Calculations on Bi2RuFeO6 [R3] with MACE-MPA-0 (machine-learned potential) (remark: not the ground state) yield an average volume per atom of 13.0 Å^3/atom.
With DFT-PBEsol, we obtain for CdZnS2 [P-6m2] a formation energy per atom of -0.52 eV per atom.
With SevenNet-0 (machine-learned potential), we obtain for TiZn₂ [P6₃/mmc] an average volume per atom of 15.2 Å^3/atom. When it is measured, the volume is 15.19 Å³/atom (diffraction).
Calculations on B2 NbRu [Pm3̄m] (constrained to the HfRu lattice) with DFT (LDA) (remark: doubtful; without LO-TO splitting) yield a maximum zone-center phonon frequency (no LO-TO splitting) of 88 cm⁻¹.
Calculations on β-Sn3N4 [P63/m] with PET-MAD-S 1.6 (machine-learned potential) (remark: without LO-TO splitting) yield a maximum zone-center phonon frequency (no LO-TO splitting) of 755 cm⁻¹.
Calculations on PdCoOS [R3m] with DFT-PBE yield a mean carrier speed at the Fermi energy of 2.843 10⁵ m/s.
Calculations on FeYAsS [P4/nmm] ((001)-layered antiferromagnetic order) with DFT-PBE yield a unit-cell parameter a of 4.457 angstrom, a length of lattice vector c of 7.980 angstrom, a D_calc of 5.275 g cm⁻³ and a mean nearest-neighbour (NN) spacing of 2.530 angstrom.
With DFT-r2SCAN, we obtain for Ge₃SiO₈ [C2/m] (+1% uniaxial strain parallel to [001]) a reciprocal of the direction-averaged inverse hole effective mass of 1.309 m_0, an E(ε) − E(0) of 0.641 meV/atom and a stress along the uniaxial loading direction (positive for tension) of 2.467 GPa.
With RPBE, we obtain for SnGeSi2O8 [Pmmm] (+0.75% shear strain between [100] and [001]) a reciprocal of the direction-averaged inverse hole effective mass of 1.580 m_0.
With MACE-MPA-0 (machine-learned potential), we obtain for Pb₂HfNbO₆ [P4/mmm] (-0.5% uniaxial strain parallel to [001]) an E(ε) − E(0) of 0.258 meV/atom and a stress along the uniaxial loading direction (positive for tension) of -1.174 GPa.
Calculations on monteponite (CdO) (under an applied pressure of 12 GPa) with TPSS (remark: without LO-TO splitting) yield a maximum zone-center phonon frequency (no LO-TO splitting) of 323 cm⁻¹. Experiment gives CdO (rocksalt, Fm-3m) at ambient pressure a highest zone-centre phonon of 262 cm⁻¹ (infrared measurements).
With DFT-PBEsol, we obtain for SnGeO4 [P-421m] a unit-cell parameter a of 4.599 angstrom, a length of lattice vector c of 6.117 angstrom, a D_calc of 6.556 g cm⁻³, a mean nearest-neighbour (NN) spacing of 1.927 angstrom, a d_min(O–first shell) of 1.903 angstrom and a maximum distance from O to its first-shell neighbors of 2.063 angstrom.
Calculations on K₃Ca₂SbO₆ [Fddd] ([001]–[010] shear strain: +3.38%) with PET-OMat-S (machine-learned potential) yield an E(ε) − E(0) of 2.371 meV/atom and a shear stress of 1.443 GPa.
With DFT-PBE, we obtain for CrCuTe₂ [P4/mmm] (remark: doubtful: it includes the strain energy of another functional's geometry) a formation energy per atom of 0.05 eV per atom.
With MACE-MPA-0 (machine-learned potential), we obtain for HgBiO₂ [P6₃/mmc] (remark: doubtful: it includes the strain energy of another functional's geometry) a formation energy per atom of -0.77 eV per atom.
With DFT-PBE, we obtain for Ga₂AlPSb₂ [P3m1] (constrained to the Ga₂AlAsSb₂ lattice) an electronic density of states near the Fermi level (within about 0.2 eV) of 0.055 states/eV per atom.
With PET-OMat-S (machine-learned potential), we obtain for Ti₄Pt₃PdSi₈ [Pm] a lowest optical phonon frequency at Γ (imaginary shown as negative) of 56.26 cm⁻¹.
With rev-vdW-DF2, we obtain for Pb₈SSe₄Te₃ [Pm] (remark: doubtful) a reciprocal of the direction-averaged inverse hole effective mass of 0.147 m_0.
Calculations on Hg₃S₂Te [C2] (biaxial ε∥ = +1.2%, (100) plane) with PBE+D3(BJ) yield an E(ε) − E(0) of 1.051 meV/atom and a mean in-plane stress (negative in compression) of 0.526 GPa.
With LAK, we obtain for LuLaPCl [R3m] an electronic density of states near the Fermi level (within about 0.2 eV) of 0.361 states/eV per atom and a mean carrier speed at the Fermi energy of 5.180 10⁵ m/s.
Calculations on Y₂Re₄SiGeC₂ [Amm2] (under an applied pressure of 6 GPa) with DFT-r2SCAN yield an average volume per atom of 15.4 Å^3/atom.
Calculations on SiCO4 [Cmmm] with PBE+D3(BJ) yield a unit-cell parameter a of 6.075 angstrom, a cell parameter along the b axis of 6.389 angstrom, a length of lattice vector c of 2.404 angstrom, a D_calc of 3.705 g cm⁻³, a mean nearest-neighbour (NN) spacing of 1.620 angstrom and a d_min(O–first shell) of 1.573 angstrom.
With DFT-PBEsol, we obtain for Fe₃Mn₂Ni [P4/mmm] a formation energy per atom of 0.12 eV per atom.
Calculations on Ge₂SiC [Pmm2] (+2% uniaxial strain parallel to [010]) with DFT-PBE yield an electronic density of states near the Fermi level (within about 0.2 eV) of 0.219 states/eV per atom, a mean carrier speed at the Fermi energy of 8.917 10⁵ m/s, an E(ε) − E(0) of 3.033 meV/atom and a stress along the uniaxial loading direction (positive for tension) of 2.865 GPa.